1. monoclinic Sn4PtS3Se7 (Cm, monoclinic): r²SCAN theoretical band-gap energy 1.13 eV
2. monoclinic ordered Sn0.5Ge0.25Si0.25 (P21/m, monoclinic), (010) facet, 4.3 Å film with H-terminated surfaces: r²SCAN VBM depth below vacuum 5.10 eV
3. Ti4VAl (Amm2): r²SCAN (remark: doubtful: the cell and its end members may not have kept one structure) energy relative to the composition-weighted average of V5Al and Ti5Al in their Cmmm forms 40.39 meV atom⁻¹
4. orthorhombic Sr2PdO4 (Pbam, orthorhombic): MACE-MPA-0+D3(BJ) (machine-learned potential) (remark: without LO-TO splitting) maximum zone-center phonon frequency (no LO-TO splitting) 483 cm-1
5. tetragonal ZrTi2C3 (I4/mmm, tetragonal): LDA density of states within about 0.4 eV of the Fermi energy 0.167 states/eV per atom
6. orthorhombic AgHS (Ama2, orthorhombic): HSE (remark: doubtful: it relaxed to a cell whose proportions differ from the given one's by over 8%) theoretical largest spacing between adjacent energy levels near the Fermi level 1.902 eV, theoretical gap between the highest occupied and lowest unoccupied levels 1.902 eV
7. trigonal Ga2AlAs3 (P31m, trigonal), (10-10) facet, film 12.0 angstroms in thickness: LDA (remark: doubtful: it includes the strain energy of another functional's geometry) surface energy σ 0.77 J m-2
8. monoclinic SrMgPtGa2 (C2, monoclinic), substitutional Ba impurity at the Sr site (BaSr), 1/5 substitution: HSE density of states within about 0.4 eV of the Fermi energy 0.414 states/eV per atom
9. monoclinic Cu2HfS3 (P21/m, monoclinic), (010) facet, film 3.6 angstroms in thickness: GGA-PBEsol electron affinity 4.27 eV
10. Mg4ZnGa, (110) slab, thickness t ≈ 12 Å: GGA-PBEsol (remark: doubtful) density of states within about 0.2 eV of the Fermi energy 0.492 states/eV per atom
11. tetragonal TaPd9Sb2 (P4/mmm, tetragonal): GGA-PBEsol density of states within about 0.4 eV of the Fermi energy 0.534 states/eV per atom
12. CoPdAu2In (P3m1), neutral Co-on-Au antisite (8-fold site), 30-atom cell, from the pure elements: vdW-DF-C09 (remark: doubtful: it includes the strain energy of another functional's geometry) formation energy 1.41 eV
13. La2Pd7PtAl6 (Pm): WC (remark: doubtful: it includes the strain energy of another functional's geometry) energy relative to the composition-weighted average of LaPt4Al3 and LaPd4Al3 in their R-3m forms 8.701 meV atom⁻¹
14. rhombohedral ordered Mg0.5Hg0.5O (R-3m, rhombohedral): r²SCAN K_0 107 GPa
15. orthorhombic Pb3O4 (Pbam, orthorhombic): GGA-PBEsol energy at which optical absorption first reaches 10 per micrometre 2.203 eV, reflectance at 589 nm 27.50 %, index of refraction at 589 nm 3.156, k at 589 nm 0.375, index of refraction at 193 nm 1.865, k at 193 nm 1.759 [observed: Pb3O4 (phase not stated): refractive index 2.42 (powder, at 589 nm, pigment)]
16. tetragonal ScPd14Au (P4/mmm, tetragonal): r²SCAN density of states within about 0.4 eV of the Fermi energy 1.288 states/eV per atom
17. monoclinic Cu2CdGeSeS3 (Cm, monoclinic): r²SCAN formation energy from the elements -0.50 eV atom⁻¹
18. cubic Ba2TiSnO6 (Fm-3m, cubic), neutral Cu interstitial (Cu_i), relative to the pure elements, supercell of 30 atoms: GGA-PBEsol (remark: doubtful) formation energy 5.26 eV
19. monoclinic NbTeSeI2 (C2/m, monoclinic), two-dimensional structure, 2L: HSEsol theoretical direct gap E_g,dir 1.726 eV
20. trigonal Mg3Ta6O11 (P-3m1, trigonal): HSE theoretical largest spacing between adjacent energy levels near the Fermi level 1.362 eV, theoretical gap between the highest occupied and lowest unoccupied levels 1.362 eV
21. orthorhombic VAu4 (Fmmm, orthorhombic): r2SCAN+D3(BJ)-ATM density of states within about 0.4 eV of the Fermi energy 0.463 states/eV per atom, highest spin magnetic moment among all atomic sites 2.076 μ_B [observed: VAu4 (I4/m): ordered moment 1 μB (for V, pulsed-field magnetization)]
22. scheelite-type YVO4, substitutional Sn impurity at the Y site (Sn_Y), 1/4 substitution: HSE theoretical largest spacing between adjacent energy levels near the Fermi level 2.970 eV, theoretical gap between the highest occupied and lowest unoccupied levels 0.000 eV [observed: undoped YVO4 (I41/amd): band gap 3.8 eV]
23. Mo5S3Se7 (Cm): HISS+SOC theoretical direct gap E_g,dir 1.955 eV
24. tetragonal RuCuAl4 (P4/mmm, tetragonal), (101) facet, film 13.4 angstroms in thickness: r²SCAN E_vac − E_F 4.33 eV